First-principles data

LiGdAg3Ir3S8O32 [C2]
functional: r²SCAN
mean atomic volume: 12.3 Å³/atom

InSmS2 [R-3m]
functional: HSE06
remark: 4f moments left out
net magnetic moment μ: 0.00 μB/atom

Ir3Y4 [I-43d], (211) slab
functional: r²SCAN
specific surface energy: 1.27 J/m²

ZnSnSiO5 [P21/m]
functional: HSE06
theoretical smallest direct gap: 4.34 eV
theoretical band gap with SOC: 4.20 eV
theoretical density: 4.52 g/cm^3
E_compound − E_competing phases: 70 meV/atom

CuBi2NdO4Cl2 [I-4m2]
functional: HSE06
mean atomic volume: 18.0 Å³/atom

Ru5Ni7La4Sr2 [C2/m], (001) slab, NM calculation
functional: r²SCAN
specific surface energy: 0.86 J/m²

CuPt2NiFe2 [Fdd2]
functional: r²SCAN
maximum local moment m_max: 3.26 μB
saturation magnetisation μ_0M_s: 1.14 T
absolute spin polarisation at the Fermi level: 47 %
E(lowest non-FM order) − E(FM): 80 meV per magnetic atom

NaAcTe2 [R-3m], (0001) surface
functional: r2SCAN+rVV10
remark: about 0.9 eV more on a face of like energy
ionization energy (IE) calculated with a semilocal XC functional: 4.08 eV
EA (semi-local DFT): 2.14 eV

TaHfLuN4 [P21/c]
functional: r²SCAN
heat of formation: -1.73 eV/atom

V2HgO6 [Pbca]
functional: HSE06
theoretical smallest direct gap: 3.45 eV

Sn2Sc2Mg2O9 [Pbcn]
functional: HSE06
theoretical E_gap: 5.45 eV

Fe5Te4 [P4mm], (001) slab, slab: large
functional: RPBE
H adsorption energy (RPBE): 0.49 eV
RPBE-calculated adsorption energy E_ads for CO: -1.01 eV
RPBE adsorption energy difference ΔE_H − ΔE_CO: 1.50 eV

ZnCd2Li6Si3Se12 [Pmn21]
functional: r2SCAN+rVV10
mean atomic volume: 23.2 Å³/atom

NiCu2Sn3 [Cmmm], (021) surface
functional: RPBE
H adsorption energy (RPBE): 0.35 eV
S adsorption energy (RPBE): -0.46 eV
DFT-RPBE ΔΔE_ads(H − S): 0.81 eV

SrMo2O12As2 [P21/c]
functional: r²SCAN
shear modulus G: 33 GPa
E: 84 GPa

Ti2RuIr2GeSi [Cc], (10-1) surface
functional: r²SCAN
remark: may be polar
specific surface energy: 2.29 J/m²

In2Pt2YLi3 [R-3m]
functional: r²SCAN
mean atomic volume: 18.8 Å³/atom

VSbO5 [P212121]
functional: r²SCAN
mean atomic volume: 15.3 Å³/atom

Cs2AgLaCl6 [Fm-3m]
functional: r2SCAN+rVV10
theoretical smallest direct gap: 4.00 eV

NaTh2Ga2Ge2N2 [P-3m1]
functional: r2SCAN+rVV10
bulk modulus B0: 63 GPa

U3Li3Sb4 [I-43d]
functional: r²SCAN
remark: the magnetic order is undecided
maximum local moment m_max: 2.73 μB
saturation magnetisation μ_0M_s: 0.44 T

UGd2Li6N6 [P-31m]
functional: r²SCAN
heat of formation: -1.18 eV/atom

Ni12In4N3 [Im-3m]
functional: r²SCAN
mean atomic volume: 11.6 Å³/atom

Al2ZrGe [I4/mmm]
functional: r²SCAN
theoretical density: 5.23 g/cm^3
E_compound − E_competing phases: 89 meV/atom
E_coh: 4.61 eV/atom
density of states at the Fermi level: 0.45 per eV per atom

Ga7AgGd8O24 [P21/c]
functional: r²SCAN
theoretical E_gap: 0.71 eV

Bi3Zr2Sc3 [P63/mcm], (10-10) slab
functional: r2SCAN+rVV10
specific surface energy: 1.18 J/m²

Fe4B [P-421c], (210) slab
functional: r²SCAN
specific surface energy: 2.35 J/m²

Ti3Rh2Cl18 [I4122]
functional: r2SCAN+U
theoretical density: 2.78 g/cm^3
E_compound − E_competing phases: 39 meV/atom

LaAlN2 [P3121]
functional: r²SCAN
net magnetic moment μ: 0.00 μB/atom

beta-NaFeO2-type ZnGeN2
functional: HSE06
mean atomic volume: 11.4 Å³/atom
experimental value: volume = 11.40 Å³/atom (diffraction)

GaCa [Cmcm]
functional: r²SCAN
mean atomic volume: 25.7 Å³/atom

ZrMgSm2O6 [P21/c], (11-2) slab, against: GaAs
functional: HSE06, as a correction to r2SCAN
remark: 4f levels left out
IP_HSE06: 7.63 eV
electron affinity χ calculated with HSE06: 1.58 eV